DFT results

We ran r²SCAN+U on trigonal BaCoPuO6 (barium cobalt plutonium oxide) (space group P-31c) and found that its volume is 15.1 Å³ per atom. When cubic ordered Hf0.5Ti0.5Mn (space group Fm-3m) is calculated with r2SCAN meta-GGA, the volume is 16.3 Å³ per atom. We ran r2SCAN meta-GGA on monoclinic CuAuSe4 (copper gold selenide) (space group P2/c) and found that its volume is 22.1 Å³ per atom. When CuAuSe4 (P21/m) is measured, the volume is 21.67 Å³/atom (diffraction). When orthorhombic W3CoB4 (tungsten cobalt boride) (space group Pmm2) is calculated with r2SCAN meta-GGA, the volume is 9.8 Å³ per atom. We ran r2SCAN meta-GGA on tetragonal intermetallic PdZn2Al (space group P4/mmm) and found that its volume is 14.1 Å³ per atom. When monoclinic Nb2FeRuSb2 (niobium iron ruthenium antimonide) (space group Pm) is calculated with r2SCAN meta-GGA, the volume is 18.4 Å³ per atom. We ran r²SCAN+U on MgTi3O6 (space group R-3) and found that its volume is 10.9 Å³ per atom. When RbCo2Cl6 (space group C2/c) is calculated with r²SCAN+U+rVV10, the volume is 28.1 Å³ per atom.